Calculated properties

compound  symmetry  case  functional  remark  result  expt.
triclinic MgZn₅S₂Se₂Te₂  P1  -  DFT-r2SCAN  -  effective mass of electrons 0.15 m_0  -
monoclinic Cd₂Sn₂AsP₂Sb  C2  -  PET-OMAD-S (machine-learned potential)  -  E_form -0.04 eV per atom  -
Ag2GaBS4  I-4  -  DFT-HSE06  doubtful: it includes the strain energy of another functional's geometry  E_form -0.47 eV per atom  -
CaF2-type platinum dialuminide  -  -  MACE-MPA-0 (machine-learned potential)  -  mean atomic volume 17.4 Å^3/atom  volume 17.20 Å³/atom (diffraction)
BaSrCaS3  C2/m  -  DFT-r2SCAN  -  calculated VBM–CBM gap 2.68 eV  -
tetragonal Th₄N₄BrF₃  I4mm  -  DFT-PBEsol  -  lowest q = 0 optical phonon frequency ν_opt (minus sign if imaginary) -100.3 cm-1; average ε∞ 5.662; direction-averaged n(0) 2.380; birefringence n∥ − n⊥ relative to the optic axis -0.258  -
trigonal intermetallic Fe₂Co  P3̄m1  -3% biaxial strain in the (0001) plane  DFT-HSE06  -  mean atomic volume 11.5 Å^3/atom  -
Ta2HfAsP2  Amm2  on the lattice of Ta2NbAsP2  DFT-r2SCAN  -  average distance from each atom to its closest neighbor 2.544 Å; avg. NN distance at the Hf site (6 neighbors) 2.602 Å  -